* Hf<sub>2</sub>NbMo<sub>3</sub> [R-3m, rhombohedral]: HSEsol+SOC density of states within about 0.2 eV of the Fermi level 0.453 states/eV per atom
* NbMoS<sub>3</sub>Se [P3m1, trigonal], -0.75% axial strain in the [11-20] direction: rVV10 density of states within about 0.2 eV of the Fermi level 0.522 states/eV per atom, energy relative to the unstrained cell 0.520 meV/atom, uniaxial stress, positive in tension -1.180 GPa
* Sn<sub>3</sub>Se<sub>3</sub>S<sub>2</sub>Te [P1, triclinic]: r2SCAN hole mass (harmonic mean over directions) 0.745 m_e
* 33R-SiC [R3m], -1.5% biaxial strain in the (0001) plane: PET-OMat-S (machine-learned potential) volume 10.2 Å³ per atom [experiment: unstrained SiC (P3m1): volume 10.34 Å³/atom (diffraction)]
* ordered W<sub>0.75</sub>Mo<sub>0.25</sub>S<sub>0.75</sub>Se<sub>1.25</sub> [P3m1, trigonal], at 1.5 GPa: PET-MAD-S 1.6+D3(BJ) (machine-learned potential) volume 19.0 Å³ per atom
* Ta<sub>2</sub>Ru<sub>2</sub>PtCo<sub>3</sub> [C2/m, monoclinic]: HSE06 calculated band gap 0.00 eV
* ordered RbTa<sub>0.5</sub>Nb<sub>0.5</sub>S<sub>3</sub> [Imm2, orthorhombic]: PBEsol (remark: doubtful: the cells may differ in a second way, such as a distortion that only some of them made, so their differences needn't come from the stated change) highest zone-centre vibration of the computed cell 485.0 cm⁻¹
* Ti<sub>2</sub>InC MAX phase, under biaxial strain of +1.2% in the (10-10) plane: PBEsol electron-phonon coupling constant λ 0.128, electrons' mean free path at 300 K 17.80 nm